{"formula": "CaCO3", "sg": "No. 44", "xc": "r²SCAN", "enthalpy of formation [eV per atom]": -2.41, "experiment": "CaCO3 (R-3c): formation enthalpy = -1208 kJ/mol, or -2.504 eV/atom (298.15 K, Holland-Powell assessment of calorimetry and phase equilibria)"}
{"formula": "Al2FeMn", "sg": "No. 123", "case": "(100) plane strained biaxially by +2%", "xc": "GGA-PBEsol", "lowest zone-centre optic mode frequency (negative when imaginary) [1/cm]": 204.9}
{"formula": "Ni2LaCaSi4", "sg": "No. 38", "xc": "vdW-DF-cx", "electronic density of states near the Fermi level (within about 0.2 eV) [states/eV per atom]": 0.425}
{"formula": "HfSiO4", "sg": "No. 141", "xc": "GGA-PBEsol", "⟨ε_∞⟩": 3.998, "long-wavelength index of refraction (isotropic average)": 2.000, "birefringence (n_e − n_o)": 0.058, "experiment": "HfSiO4 (phase not stated): electronic permittivity = 3.8"}
{"formula": "ZnMgO2", "sg": "No. 115", "case": "5 GPa", "xc": "PET-OMat-S (machine-learned potential)", "cell volume per atom [A^3/atom]": 11.8}
{"formula": "GaCoGe", "sg": "No. 216", "xc": "LDA", "enthalpy of formation [eV per atom]": -0.25}
{"formula": "LaBN2", "sg": "No. 166", "case": "(10-10) plane strained biaxially by -0.75%", "xc": "M08-HX", "computed minimum direct band gap [eV]": 6.570}
{"formula": "Hf4GeSi", "sg": "I422", "xc": "PET-OMat-S (machine-learned potential)", "lowest zone-centre optic mode frequency (negative when imaginary) [1/cm]": 96.33}
{"formula": "In4As3P", "sg": "No. 8", "xc": "LDA", "enthalpy of formation [eV per atom]": -0.20}
{"formula": "RhNiF6", "sg": "No. 148", "xc": "CHGNet 0.3.0 (machine-learned potential)", "remark": "without LO-TO splitting", "highest Γ-point phonon frequency [1/cm]": 510}
{"formula": "Ca3Cd2Cu2As4", "sg": "P-3m1", "xc": "r²SCAN", "crystallographic density D_x [g/cc]": 5.376, "mean nearest-neighbour distance [Å]": 2.692, "lattice parameter a [Å]": 4.262, "c [Å]": 15.15, "Cd-site bond length averaged over the 7 nearest neighbours [Å]": 2.883}
{"formula": "In2Ga6Se7S", "sg": "P3m1", "case": "-0.5% biaxial strain in the (0001) plane", "xc": "CAM-B3LYP", "computed minimum direct band gap [eV]": 4.103}